Simulation summary

Formula & Symmetry & System & Functional & Result & observed \\
\hline
Ag2 Sr1 & C2/m & - & r²SCAN & density of states within about 0.4 eV of the Fermi level 0.363 states/eV per atom; highest zone-centre vibration of the computed cell 137.1 cm⁻¹ & - \\
Si1 Zn1 & Pnma & at the lattice parameters of MgSi & r2SCAN+SOC & density of states within about 0.4 eV of the Fermi level 0.260 states/eV per atom & - \\
Mn1 Rh2 Ta1 & P4/mmm & - & WC & density of states within about 0.4 eV of the Fermi level 0.826 states/eV per atom; spin polarisation near the Fermi level -21.60 %; largest spin moment on one atom 2.296 μB & - \\
NbMoV2C2 & P4mm & - & AM05 & density of states within about 0.4 eV of the Fermi level 0.613 states/eV per atom & - \\
ordered MnFe$_2$Al$_{1.5}$In$_{1.5}$ & I4/mmm & - & LDA+SOC & density of states within about 0.4 eV of the Fermi level 1.093 states/eV per atom; largest spin moment on one atom 2.586 μB; largest orbital moment on one atom, in size 0.086 μB & - \\
Rh5 Zn1 & P4/mmm & - & HSE & density of states within about 0.4 eV of the Fermi level 0.805 states/eV per atom & - \\
Co2 Ni1 Y3 & P4/mmm & - & HISS & density of states within about 0.4 eV of the Fermi level 0.419 states/eV per atom; spin polarisation near the Fermi level 22.29 %; largest spin moment on one atom 1.585 μB & - \\
Mg3 Mo1 Rh6 W2 & Cmmm & - & optB88-vdW & density of states within about 0.4 eV of the Fermi level 0.614 states/eV per atom & - \\
Fe1 Ir5 & Cmmm & uniaxial strain ε = +1.2% along [100] & HSE & density of states within about 0.4 eV of the Fermi level 0.619 states/eV per atom; largest spin moment on one atom 3.669 μB; energy relative to the unstrained cell 2.273 meV/atom; uniaxial stress, positive in tension 4.547 GPa & - \\
InGa3PSb3 & R3m & - & rev-vdW-DF2 & density of states within about 0.4 eV of the Fermi level 0.094 states/eV per atom & - \\
Ba3 Hf2 P6 Ti1 & C2/m & - & DFT-LDA & density of states within about 0.4 eV of the Fermi level 0.281 states/eV per atom & - \\
Au4 Ba2 Ga1 In2 Zn1 & C222 & - & GGA-PBEsol & density of states within about 0.4 eV of the Fermi level 0.546 states/eV per atom; highest zone-centre vibration of the computed cell 157.3 cm⁻¹; energy of mixing from BaAu2ZnIn and BaAu2GaIn in the I-4m2 structure 1.770 meV/atom & - \\
ordered Sc$_2$Hf$_{0.5}$Ti$_{0.5}$Ir$_3$ & C2/m & (100) in-plane biaxial strain of +1% & DFT-LDA & density of states within about 0.4 eV of the Fermi level 0.510 states/eV per atom & - \\
ordered LaPtSb$_{0.25}$P$_{0.75}$ & Imm2 & at the lattice parameters of La$_4$Pt$_4$SbAs$_3$ & r²SCAN & density of states within about 0.4 eV of the Fermi level 0.340 states/eV per atom & - \\
Mn1 Ru2 Sn1 & P4/mmm & - & AM05 & density of states within about 0.4 eV of the Fermi level 0.538 states/eV per atom; spin polarisation near the Fermi level 48.56 %; largest spin moment on one atom 3.216 μB & Mn1 Ru2 Sn1 (Fm-3m): ordered moment 3.4 μB (for Mn, 15 K, neutron powder diffraction) \\
Co1 Pd3 Si8 & Cmmm & at the lattice parameters of CoNi$_3$Si$_8$ & r²SCAN & density of states within about 0.4 eV of the Fermi level 0.107 states/eV per atom & - \\